Calculated properties

scandium indium gallium nitride Sc$_3$InGaN$_5$ in Imm2, orthorhombic, (010) slab, 6.8 Å film by HISS → electron affinity 2.23 eV
magnesium cadmium mercury selenide Mg$_2$Cd$_4$HgSe$_7$ in R3m, rhombohedral by HSE → calculated largest gap near E$_F$ 1.175 eV, calculated occupied-unoccupied gap 1.175 eV
yttrium vanadium germanide YVGe in P4/nmm, tetragonal, (100) slab, 3.9 Å film by r²SCAN (remark: doubtful) → mean density of states in a window of roughly ±0.2 eV centred on E$_F$ 0.583 states/eV per atom, largest on-site spin moment 0.923 μB
Ta$_2$Pt intermetallic in I4/mcm, tetragonal, substitutional Hf on the Ta site (Hf$_{\mathrm{Ta}}$), 1 in 16 by r²SCAN → ΔE$_{sub}$ -0.45 eV
strontium magnesium zinc fluoride SrMgZn$_2$F$_8$ in Cmmm, orthorhombic, (010) slab, 10.6 Å film by HSE → ionization energy 9.03 eV
ZrCu$_7$Al$_5$ intermetallic in Cm, monoclinic, neutral Cu-site vacancy (V$_{\mathrm{Cu}}$) (site 2 of 3), 26-atom cell, from the pure elements by r²SCAN+SOC (remark: doubtful: it includes the strain energy of another functional's geometry) → defect formation enthalpy ΔH$_f$ 1.60 eV
TaFePt$_2$ intermetallic in I4/mmm, tetragonal, (100) slab, 7.7 Å film by rev-vdW-DF2 → mean density of states in a window of roughly ±0.2 eV centred on E$_F$ 0.979 states/eV per atom, spin polarization near E$_F$ -14.18 %, largest on-site spin moment 2.761 μB
SiBiTe$_3$ in R-3, rhombohedral, sheet, 2 layers by sX-LDA → calculated energy band gap 1.37 eV [experiment: bulk SiBiTe3 (R-3): band gap 0.25 eV (infrared absorption edge)]